First-principles data

[PET-OMat-S (machine-learned potential)] RbKSe5 in Cm: shear modulus (Hill average) = 6.90 GPa, Young's modulus (Hill average) = 17.59 GPa, Poisson's ratio (Hill average) = 0.275, longitudinal speed of sound in a polycrystal = 2.387 km/s, transverse speed of sound in a polycrystal = 1.329 km/s, elastic Debye temperature = 139.4 K
[PBEsol] SiSe2 in I-42d: shear modulus (Hill average) = 15.33 GPa, Young's modulus (Hill average) = 37.58 GPa, elastic constant C11 = 45.59 GPa, elastic constant C12 = -1.91 GPa, elastic constant C13 = 22.39 GPa, elastic constant C33 = 38.07 GPa
[EAM (force field)] Ag5AuCu2 in I4/mmm: shear modulus (Hill average) = 39.84 GPa, Young's modulus (Hill average) = 107.8 GPa, elastic constant C11 = 189.6 GPa, elastic constant C12 = 70.38 GPa, elastic constant C13 = 106.5 GPa, elastic constant C33 = 150.9 GPa
[SevenNet-0 (machine-learned potential)] Hg2Cd4S3Se3 in P3m1: shear modulus (Hill average) = 13.14 GPa, Young's modulus (Hill average) = 36.00 GPa, elastic constant C11 = 65.90 GPa, elastic constant C12 = 40.64 GPa, elastic constant C13 = 33.30 GPa, elastic constant C33 = 69.73 GPa
[PET-OMAD-S (machine-learned potential)] 3C-SiC in F-43m: shear modulus (Hill average) = 172.7 GPa, Young's modulus (Hill average) = 407.8 GPa, elastic constant C11 = 369.6 GPa, elastic constant C12 = 134.1 GPa, elastic constant C44 = 223.3 GPa, Poisson's ratio (Hill average) = 0.180 [measured: shear modulus 191 GPa (β), Young's modulus 420 GPa (β), C11 390 GPa (cubic), C12 132 GPa (give or take 10), C44 256 GPa (β, single crystal, 298 K), Poisson's ratio 0.19 (β)]
[PET-OMAD-S (machine-learned potential)] ScZrW4 in F-43m: shear modulus (Hill average) = 74.84 GPa, Young's modulus (Hill average) = 199.5 GPa, elastic constant C11 = 283.4 GPa, elastic constant C12 = 156.9 GPa, elastic constant C44 = 83.75 GPa, Poisson's ratio (Hill average) = 0.333
[PET-OMAD-S (machine-learned potential)] Al4PAs2Sb in P-42m: shear modulus (Hill average) = 34.89 GPa, Young's modulus (Hill average) = 88.95 GPa, elastic constant C11 = 96.97 GPa, elastic constant C12 = 49.44 GPa, elastic constant C13 = 50.35 GPa, elastic constant C33 = 98.01 GPa
[PBEsol] CsRb2CeCl6 in R3: shear modulus (Hill average) = 4.30 GPa, Young's modulus (Hill average) = 11.69 GPa, elastic constant C11 = 22.61 GPa, elastic constant C12 = 14.77 GPa, elastic constant C13 = 10.52 GPa, elastic constant C33 = 14.11 GPa
[PET-OMat-S (machine-learned potential)] TaVMoRu in F-43m: shear modulus (Hill average) = 102.8 GPa, Young's modulus (Hill average) = 268.3 GPa, elastic constant C11 = 424.2 GPa, elastic constant C12 = 132.1 GPa, elastic constant C44 = 81.01 GPa, Poisson's ratio (Hill average) = 0.305
[BLYP] Ba3Au2Zn2As4 in P-3m1: shear modulus (Hill average) = 25.28 GPa, Young's modulus (Hill average) = 64.23 GPa, elastic constant C11 = 85.63 GPa, elastic constant C12 = 35.18 GPa, elastic constant C13 = 25.52 GPa, elastic constant C33 = 77.83 GPa
[rigid-ion Morse (force field)] SrMg2Zr2O7 in Imm2 (remark: doubtful): shear modulus (Hill average) = 89.49 GPa, Young's modulus (Hill average) = 227.0 GPa, Poisson's ratio (Hill average) = 0.268, longitudinal speed of sound in a polycrystal = 7.780 km/s, transverse speed of sound in a polycrystal = 4.378 km/s, elastic Debye temperature = 620.5 K
[PET-OMat-S (machine-learned potential)] Sc2NiAg in P4/mmm: shear modulus (Hill average) = 35.05 GPa, Young's modulus (Hill average) = 92.86 GPa, elastic constant C11 = 133.1 GPa, elastic constant C12 = 67.39 GPa, elastic constant C13 = 69.77 GPa, elastic constant C33 = 115.5 GPa
[PET-OMAD-S (machine-learned potential)] Ga4BNP4 in Cm: shear modulus (Hill average) = 63.00 GPa, Young's modulus (Hill average) = 157.0 GPa, Poisson's ratio (Hill average) = 0.246, longitudinal speed of sound in a polycrystal = 6.529 km/s, transverse speed of sound in a polycrystal = 3.790 km/s, elastic Debye temperature = 495.0 K
[PET-OMat-S (machine-learned potential)] ScGaAl2N4 in P3m1: shear modulus (Hill average) = 83.85 GPa, Young's modulus (Hill average) = 215.2 GPa, elastic constant C11 = 298.5 GPa, elastic constant C12 = 107.4 GPa, elastic constant C13 = 96.88 GPa, elastic constant C33 = 288.7 GPa
[SevenNet-0 (machine-learned potential)] Nb2Sn in Cmmm: shear modulus (Hill average) = 20.47 GPa, Young's modulus (Hill average) = 58.53 GPa, Poisson's ratio (Hill average) = 0.430, longitudinal speed of sound in a polycrystal = 4.391 km/s, transverse speed of sound in a polycrystal = 1.538 km/s, elastic Debye temperature = 193.4 K
[PBEsol] Ca5Mg3Si4 in P-43m: shear modulus (Hill average) = 27.05 GPa, Young's modulus (Hill average) = 67.18 GPa, highest zone-centre vibration of the computed cell = 287.2 cm⁻¹, energy of mixing from Mg2Si and Ca2Si in the Fm-3m structure = -14.72 meV/atom, Poisson's ratio (Hill average) = 0.242, longitudinal speed of sound in a polycrystal = 6.241 km/s
[PET-MAD-S 1.6 (machine-learned potential)] YZrCu2Ga2 in P-6m2: shear modulus (Hill average) = 58.47 GPa, Young's modulus (Hill average) = 145.3 GPa, elastic constant C11 = 185.1 GPa, elastic constant C12 = 66.28 GPa, elastic constant C13 = 55.00 GPa, elastic constant C33 = 135.7 GPa
[PET-OMAD-S (machine-learned potential)] BaSrMo2O8 in Pm: shear modulus (Hill average) = 15.29 GPa, Young's modulus (Hill average) = 40.99 GPa, highest zone-centre vibration of the computed cell = 901.0 cm⁻¹, energy of mixing from BaMoO4 and SrMoO4 in the P21/m structure = 11.37 meV/atom, Poisson's ratio (Hill average) = 0.341, longitudinal speed of sound in a polycrystal = 3.685 km/s
[r2SCAN] In2SnBr2I2 in C2/m: shear modulus (Hill average) = 5.50 GPa, Young's modulus (Hill average) = 14.74 GPa, Poisson's ratio (Hill average) = 0.340, longitudinal speed of sound in a polycrystal = 2.186 km/s, transverse speed of sound in a polycrystal = 1.077 km/s
[PET-OMAD-S (machine-learned potential)] WZr3C4 in Amm2: shear modulus (Hill average) = 50.92 GPa, Young's modulus (Hill average) = 139.0 GPa, Poisson's ratio (Hill average) = 0.365, longitudinal speed of sound in a polycrystal = 5.871 km/s, transverse speed of sound in a polycrystal = 2.706 km/s, elastic Debye temperature = 367.3 K
[HSE06] MgLu3N in Pm-3m: shear modulus (Hill average) = 54.82 GPa, Young's modulus (Hill average) = 135.3 GPa, elastic constant C11 = 132.7 GPa, elastic constant C12 = 60.61 GPa, elastic constant C44 = 72.61 GPa, Poisson's ratio (Hill average) = 0.234
[PET-OMat-S (machine-learned potential)] B7N6Sb in R3m (remark: doubtful: the cell is unstable against strain in DFT): shear modulus (Hill average) = 161.7 GPa, Young's modulus (Hill average) = 399.3 GPa, elastic constant C11 = 662.9 GPa, elastic constant C12 = 141.8 GPa, elastic constant C13 = 33.41 GPa, elastic constant C33 = 544.7 GPa
[PET-OMAD-S (machine-learned potential)] NiCo3Si4 in R3: shear modulus (Hill average) = 109.5 GPa, Young's modulus (Hill average) = 282.2 GPa, elastic constant C11 = 377.1 GPa, elastic constant C12 = 145.5 GPa, elastic constant C13 = 146.3 GPa, elastic constant C33 = 369.3 GPa
[PET-MAD-S 1.6 (machine-learned potential)] SrNb2O6 in C2/m: shear modulus (Hill average) = 46.22 GPa, Young's modulus (Hill average) = 119.0 GPa, Poisson's ratio (Hill average) = 0.287, longitudinal speed of sound in a polycrystal = 5.772 km/s, transverse speed of sound in a polycrystal = 3.155 km/s, elastic Debye temperature = 427.8 K
[PET-OMAD-S (machine-learned potential)] ilmenite-type ZnGeO3: shear modulus (Hill average) = 53.39 GPa, Young's modulus (Hill average) = 145.8 GPa, elastic constant C11 = 349.1 GPa, elastic constant C12 = 155.4 GPa, elastic constant C13 = 99.63 GPa, elastic constant C33 = 253.9 GPa
[MACE-MPA-0 (machine-learned potential)] Mg4ZnO5 in R-3m: shear modulus (Hill average) = 94.50 GPa, Young's modulus (Hill average) = 235.1 GPa, elastic constant C11 = 301.2 GPa, elastic constant C12 = 85.53 GPa, elastic constant C13 = 71.49 GPa, elastic constant C33 = 317.1 GPa
[SevenNet-0 (machine-learned potential)] TiAuSi2 in P4/mmm (remark: doubtful: it relaxed to a cell whose proportions differ from the given one's by over 8%): shear modulus (Hill average) = 26.64 GPa, Young's modulus (Hill average) = 74.52 GPa, elastic constant C11 = 146.0 GPa, elastic constant C12 = 98.17 GPa, elastic constant C13 = 115.0 GPa, elastic constant C33 = 165.4 GPa
[PBEsol] Na2LiAgAu2C6 in C2: shear modulus (Hill average) = 17.31 GPa, Young's modulus (Hill average) = 44.78 GPa, highest zone-centre vibration of the computed cell = 1985 cm⁻¹, energy of mixing from Na2LiAg3C6 and Na2LiAu3C6 in the R32 structure = -1.335 meV/atom, Poisson's ratio (Hill average) = 0.293, longitudinal speed of sound in a polycrystal = 3.633 km/s
[MACE-MPA-0 (machine-learned potential)] SnGe3STe3 in Pm: shear modulus (Hill average) = 14.40 GPa, Young's modulus (Hill average) = 37.49 GPa, Poisson's ratio (Hill average) = 0.301, longitudinal speed of sound in a polycrystal = 3.021 km/s, transverse speed of sound in a polycrystal = 1.611 km/s, elastic Debye temperature = 176.2 K
[SevenNet-l3i5 (machine-learned potential)] GaNbO4 in P2/c: shear modulus (Hill average) = 62.09 GPa, Young's modulus (Hill average) = 167.5 GPa, Poisson's ratio (Hill average) = 0.349, longitudinal speed of sound in a polycrystal = 6.879 km/s, transverse speed of sound in a polycrystal = 3.314 km/s, elastic Debye temperature = 497.3 K
[PET-MAD-S 1.6 (machine-learned potential)] ZrNbCSn in P-3m1: shear modulus (Hill average) = 73.79 GPa, Young's modulus (Hill average) = 182.8 GPa, elastic constant C11 = 206.8 GPa, elastic constant C12 = 62.05 GPa, elastic constant C13 = 79.11 GPa, elastic constant C33 = 194.2 GPa
[PET-MAD-S 1.6 (machine-learned potential)] SnGeS4 in P2_1: shear modulus (Hill average) = 8.04 GPa, Young's modulus (Hill average) = 20.97 GPa, highest zone-centre vibration of the computed cell = 423.0 cm⁻¹, energy of mixing from SnS2 and GeS2 in the P21 structure = -15.25 meV/atom, Poisson's ratio (Hill average) = 0.304, longitudinal speed of sound in a polycrystal = 2.971 km/s